Simulation summary

| formula | symmetry | case | functional | remark | result | lab value |
|---|---|---|---|---|---|---|
| ordered Sn0.25Si1.75GeC | P3m1 | pressure: 5 GPa | DFT (PBEsol) | - | calculated E_g 0.00 eV | - |
| Zr3GeO8 | I-42m | biaxially strained by +0.8% in the (001) plane | rigid-ion Morse (force field) | - | E(ε) − E(0) 2.708 meV/atom; mean biaxial stress (tension positive) 4.816 GPa | - |
| ordered HfS1.2Se0.8 | P-3m1 | ordered P-3m1 structure with 40% unlike-atom pairs | PBE+D3(BJ) | - | calculated E_g 0.49 eV | HfS1.2Se0.8 (alloy, CdI2-type layered hexagonal, P-3m1): band gap = 1.66 eV (300 K, optical absorption) |
| ordered Mg0.75Zn0.25O | Cmmm | under uniaxial strain of -2.4% in the [010] direction | PBE+D3(BJ) | doubtful | direction-averaged hole mass m_h (harmonic mean) 1.318 mₑ | - |